[GGA-PBEsol] HfTiV2O8 (space group Immm): density of electronic states g(E) within roughly 0.4 eV on either side of the Fermi level = 0.438 states/eV per atom, spin polarization ratio near the Fermi energy = 95.01 %, highest spin moment of any atom = 0.961 μB, mixing energy relative to TiVO4 and HfVO4 in the Cmmm structure = 5.074 meV atom⁻¹
[GGA-PBEsol] orthorhombic titanium nickel silicide TiNiSi2 (space group Pmmm), +1.5% biaxial strain in the (010) plane, {110} in the parent tetragonal cell: length of lattice vector a = 3.547 Å, unit-cell edge length b = 3.691 Å, lattice constant c = 3.838 Å
[PET-OMat-S (machine-learned potential)] Pt2AuGa3 (space group C2) (remark: doubtful: it relaxed to a cell whose proportions differ from the given one's by over 8%): highest zone-center phonon frequency of the computed cell = 194.0 cm^-1
[GGA-PBEsol] tetragonal Ag3ClF2 (space group I4/mmm) (remark: doubtful: the cell is unstable against strain in DFT): elastic tensor component C11 = 58.04 GPa, elastic tensor component C12 = 59.22 GPa, elastic tensor component C13 = 56.72 GPa, elastic tensor component C33 = 134.4 GPa, elastic tensor component C44 = -12.02 GPa
[PBE+D3(BJ)] monoclinic gold lithium telluride AuLiTe4(010) surface (space group P2/c), 8.8-Å-thick slab: ionization potential = 4.16 eV
[GGA-PBEsol] Au3CuSn4 (space group C2/m), (100) surface, 16.1 Å film: surface formation energy = 1.02 J/m^2
[PBEsol+D3] wurtzite magnesium selenide(11-20) surface, 8.4-Å-thick slab: calculated band-gap energy = 2.85 eV [measured: bulk MgSe (zincblende, F-43m): band gap 4.0 eV]
[GGA-PBEsol] monoclinic GeSi2N4 (space group P21/m), neutral vacant Si site (site 1 of 2), 28-atom simulation cell, with respect to the elemental phases: formation energy E_f = 11.85 eV
[rev-vdW-DF2] trigonal Mo2STe3 (space group P3m1), neutral vacant Te site (site 2 of 3), 24-atom simulation cell, with respect to the elemental phases: formation energy E_f = 2.48 eV
[PBE+D3] SnSb2Te4, neutral Te antisite on the Sn site in a sheet, 28-atom simulation cell, with respect to the elemental phases (remark: doubtful: it includes the strain energy of another functional's geometry): formation energy E_f = 1.58 eV
[GGA-PBEsol] monoclinic cadmium zinc oxide CdZnO2(010) surface (space group Cm), 6.8-Å-thick slab: ionization potential = 5.97 eV
[r2SCAN+D3(BJ)] monoclinic Y3In2Al2GaN8 (space group Cm), Zr-for-Y substitution (site 3 of 3), 1 out of 6: ΔE_sub = -0.01 eV
[PBE+D3(BJ)] monoclinic InNbSe2Te2 (space group P2/m), Cl-for-Te substitution, 1 out of 8: length of lattice vector a = 6.147 Å, unit-cell edge length b = 3.744 Å, lattice constant c = 6.880 Å, mean dopant-site bond length (CN = 3) = 2.785 Å, per-atom volume change ΔV/V0 = 0.961 %
[PBE0] wurtzite cadmium monosulfide (space group P63mc): calculated widest gap in the density of states around EF = 3.101 eV, calculated occupied-unoccupied gap = 3.101 eV [measured: band gap 2.4 eV (bulk)]
[GGA-PBEsol] Zr3CN, (0001) slab, approximately 10 Å thick, with O on the outermost C sites: mean distance to the closest neighbouring atom = 2.190 Å, thickness excluding van der Waals radii = 9.553 Å, distance from a substituent to the closest unsubstituted atom of the slab = 2.082 Å
[GGA-PBEsol] orthorhombic intermetallic NbSn2 (space group Fddd): volume per atom = 21.9 Å³/atom [measured: volume 22.19 Å³/atom (diffraction)]